Calculated properties

When Ag2CaSe2 in I4/mmm, tetragonal is calculated with DFT (PBEsol), the ΔHf is -0.73 eV atom⁻¹.
We ran hybrid DFT (HSE06) on TlMgAsCl6 in P312, trigonal (remark: without LO-TO splitting) and found that its top zone-centre optical mode is 302 cm-1.
When Pb2Sn2Se2STe in Cm (+2% biaxial strain in the (001) plane) is calculated with hybrid DFT (HSE06), the theoretical minimum direct band gap is 0.619 eV, the E_strained − E_unstrained is 3.778 meV atom⁻¹ and the average of the two in-plane principal stresses (tension taken as positive) is 0.906 GPa.
When Ba5SrSe2Te4 in C2/m is calculated with DFT (r2SCAN), the crystal density is 4.915 g/cm3, the average nearest-neighbour interatomic distance is 3.359 angstrom, the cell length a is 8.436 angstrom, the length of lattice vector b is 14.58 angstrom, the unit cell dimension c is 8.434 angstrom and the β angle of the conventional unit cell is 110.0 degrees.
When Au2AsPO8 in C2, monoclinic (under uniaxial strain of +2.4% in the [010] direction) is calculated with DFT (r2SCAN), the atomic volume is 14.9 Å³/atom.
When 1T-PtS2 in P-3m1 (+1.5% biaxial strain in the (10-10) plane) is calculated with DFT (LDA), the E_strained − E_unstrained is 2.939 meV atom⁻¹ and the average of the two in-plane principal stresses (tension taken as positive) is 2.012 GPa.
When Al3Au5AgZr3 in Imm2, orthorhombic is calculated with DFT (LDA), the theoretical bandgap energy is 0.00 eV.
When Rh (Fm-3m) is measured, the volume is 13.75 Å³/atom (diffraction). We ran DFT (LDA) on Rh in I4/mmm, tetragonal and found that its atomic volume is 13.6 Å³/atom.
We ran PBEsol+DMFT on MnCoTe in F-43m and found that its maximum long-time d-shell magnetic moment in the paramagnetic phase is 3.622 Bohr magnetons and its highest instantaneous on-site magnetic moment of the d electrons is 3.753 Bohr magnetons.
We ran PET-OMat-S (machine-learned potential) on Al3Ga2PtSc3 in P-62m, hexagonal and found that its atomic volume is 17.9 Å³/atom.
When Nb2VC2 in R-3m, rhombohedral is calculated with DFT (LDA) (remark: doubtful: it includes the strain energy of another functional's geometry), the ΔHf is -0.55 eV atom⁻¹.
Measurements on unstrained Al4C3 (R-3m) find a refractive index of 2.7 (at 589 nm, single value). When rhombohedral Al4C3 in R-3m, rhombohedral ([1-100]–[0001] shear strain: +2.25%) is calculated with DFT (PBEsol), the lowest q = 0 optical phonon frequency ν_opt (minus sign if imaginary) is 164.8 cm-1, the mean electronic dielectric constant ε∞ is 8.108 and the n_avg (long-wavelength limit, mean over directions) is 2.847.
When Al3In3P5As in P3m1, trigonal is calculated with DFT (PBEsol), the atomic volume is 23.2 Å³/atom.
We ran SG4 on CdMgBa in P-6m2, hexagonal and found that its (ρλ)_ab is 15.58 10⁻¹⁶ Ω m² and its ρ × λ parallel to the c axis is 26.69 10⁻¹⁶ Ω m².
We ran DFT (r2SCAN) on CoNiTa4 in I422, tetragonal (under uniaxial strain of +0.5% in the [001] direction) and found that its atomic volume is 15.4 Å³/atom.
We ran DFT (PBEsol) on VLiO3 in Cm, monoclinic (remark: doubtful) and found that its electron effective mass is 1.95 m₀.